Calculated properties

[PBEsol] AsIn3P2 [Cm, No. 8], -3% biaxial strain in the (001) plane, other dimensions held: ⟨d_NN⟩ = 2.509 Å, minimum distance from P to its nearest neighbors = 2.493 Å, first-shell P bond distance (max.) = 2.528 Å
[MS2] orthorhombic perovskite O3ScY, +4.5% biaxial strain in the (001) plane: hole effective mass (harmonic mean over directions) = 1.169 m_e
[PET-MAD-S 1.6+D3(BJ) (machine-learned potential)] HfO4Sn [P-421m, No. 113]: incompressibility = 219 GPa
[rev-vdW-DF2] W4S3Se5 [P3m1]: V/N = 19.6 Å^3/atom
[GW (G0W0@PBEsol)] GeHfN4O2Si2 [P1, No. 1]: calculated minimum direct band gap = 5.335 eV
[PBEsol] AgLi3Ni3O8 [R-3m, No. 166], +1% biaxial strain in the (0001) plane (remark: doubtful: the average over energy may be far from the value at the Fermi level itself, and can even change the other way): electronic density of states near the Fermi level (within about 0.4 eV) = 0.513 states/eV per atom
[GLLB-SC] CdZnSSe [Pmm2], +0.8% biaxial strain in the (001) plane: calculated minimum direct band gap = 1.870 eV; vs measured: Cd0.5Zn0.5S0.5Se0.5 (wurtzite, P63mc): band gap = 2.43 eV (film, 300 K, optical transmission)
[rSCAN] ordered In0.5Al0.5N [P3m1, No. 156]: V/N = 12.9 Å^3/atom
[PBEsol] rock-salt CHf [Fm-3m, No. 225]: V/N = 12.3 Å^3/atom
[PBE0] 1T-HfS2 [P-3m1], +1.12% shear strain between [1-100] and [0001]: calculated minimum direct band gap = 3.499 eV
[PW91] TaVN2 [P3m1], at 4.5 GPa: electronic density of states near the Fermi level (within about 0.2 eV) = 0.395 states/eV per atom, average Fermi velocity = 2.627 10⁵ m/s
[LDA] NiAs-type AsCr [P63/mmc, No. 194]: net magnetization = 1.08 Bohr magnetons per atom; vs measured: AsCr (zincblende, F-43m): saturation moment per atom = 1.5 μB (film, 300 K, epitaxial on GaAs(001), field in plane, SQUID magnetometry)
[PBE] Ba2O6SnTa [P4/mmm, No. 123]: electronic density of states near the Fermi level (within about 0.2 eV) = 0.092 states/eV per atom
[r2SCAN] Ga2InN3 [P63mc, No. 186]: G_VRH = 84.91 GPa, Hill Young's modulus E_H = 218.5 GPa, single-crystal elastic constant C11 = 287.4 GPa, single-crystal elastic constant C12 = 113.7 GPa, single-crystal elastic constant C13 = 96.24 GPa
[optB88-vdW] Li2O7W2 [P-1, No. 2], +2% biaxial strain in the (001) plane, other dimensions held (remark: doubtful): CBM effective mass = 3.96 m_e
[PW91] Ag2MnN2 [P-3m1, No. 164]: electronic density of states near the Fermi level (within about 0.2 eV) = 0.323 states/eV per atom, spin polarisation near the Fermi level = 30.96 %, maximum local spin moment = 2.650 Bohr magnetons